Computed values

| Formula | Symmetry | Case | Theory | Result | experiment |
|---|---|---|---|---|---|
| SrNiAs | No. 187 | - | r²SCAN | incompressibility 75 GPa | - |
| MgBeZnAs2 | No. 156 | - | HSE06 | calculated minimum direct band gap 2.15 eV | - |
| PbSc2O4 | Cmcm | - | PBEsol | volume per atom 12.8 Å3/atom | - |
| Cr2ClF5 | No. 5 | - | r2SCAN+U | total magnetic moment per atom 0.00 Bohr magnetons per atom | - |
| LiMgN | No. 82 | - | HSE06 | calculated bandgap 3.56 eV | LiMgN (alloy, Fm-3m): band gap = 3.2 eV (photoacoustic spectroscopy) |
| KAcF4 | No. 141 | - | r²SCAN | total magnetic moment per atom 0.00 Bohr magnetons per atom | - |
| Sr2Co(BO3)2 | C2/m | - | r2SCAN+U | formation enthalpy -2.78 eV atom⁻¹ | - |
| BaZnS2 | No. 152 | - | r²SCAN | volume per atom 27.1 Å3/atom | - |
| KIOF4 | No. 1 | - | r²SCAN | calculated minimum direct band gap 5.43 eV | - |
| RbPtBi | P213 | - | r²SCAN | formation enthalpy -0.38 eV atom⁻¹ | - |
| Li5Hf2B2 | No. 187 | - | PBE | total magnetic moment per atom 0.00 Bohr magnetons per atom | - |
| NaSbO2(OH)2 | No. 30 | - | r2SCAN+rVV10 | total magnetic moment per atom 0.00 Bohr magnetons per atom | - |
| TaTcO4 | No. 2 | no spin | r²SCAN | volume per atom 11.1 Å3/atom | - |
| Sr2BiTaO6 | I4/m | - | HSE06 | calculated bandgap 3.72 eV | - |
| Ta3W5Ni2 | No. 99 | - | PBE | total magnetic moment per atom 0.00 Bohr magnetons per atom | - |
| LuZrTaO6 | Pmn21 | - | r²SCAN | formation enthalpy -3.51 eV atom⁻¹ | - |